Computed values

## CdO [P63mc], hole transport
HSE06 + SOC results
S (900 K, doping 1e+18 cm⁻³): 613 uV/K
S (900 K, doping 1e+19 cm⁻³): 590 uV/K
S (900 K, doping 1e+20 cm⁻³): 395 uV/K
S (900 K, doping 1e+21 cm⁻³): 207 uV/K

## YHf2Co9 [R-3m]
r2SCAN + SOC results
orbital magnetic moment of yttrium with spins along c: -0.024 μB
orbital magnetic moment of hafnium with spins along c: -0.048 μB
local orbital moment on Y for spin quantisation along the a axis: -0.017 μB
local orbital moment on Hf for spin quantisation along the a axis: -0.038 μB

## CuHf2Mn [P4/mmm]
DFT (r2SCAN) results
magnon stiffness: 1290 meV Å²
magnetic exchange stiffness (Aex): 15 pJ/m

## Sc2Se3 [C2/m]
HSE06 + SOC results
intrinsic thermopower at 600 K: -98 uV/K

## Fe2InZr [Pmma]
r2SCAN + SOC results
magnetocrystalline anisotropy coefficient: 0.16 MJ/m³
magnetocrystalline anisotropy energy: 0.033 meV per magnetic atom

## monoclinic Cu2GeS3, geometry optimized with r2SCAN
G0W0 from r2SCAN, plus r2SCAN's shift by spin-orbit coupling results
theoretical bandgap: 1.0 eV
experimental value: band gap 1.59 eV (exciton photoluminescence)

## NaZn(CO3)(OH) [Pc]
DFT (r2SCAN) results
rms displacement of Na along the a axis at 298 K: 0.142 Å
√⟨u_b²⟩ of Na at 298 K: 0.125 Å
root mean square atomic displacement (Na, ∥ c, 298 K): 0.148 Å
rms displacement of Zn along the a axis at 298 K: 0.102 Å
√⟨u_b²⟩ of Zn at 298 K: 0.107 Å
root mean square atomic displacement (Zn, ∥ c, 298 K): 0.114 Å

## O3SmV [P21/c]
r2SCAN+U results
effective mass of electrons: 6.30 m_e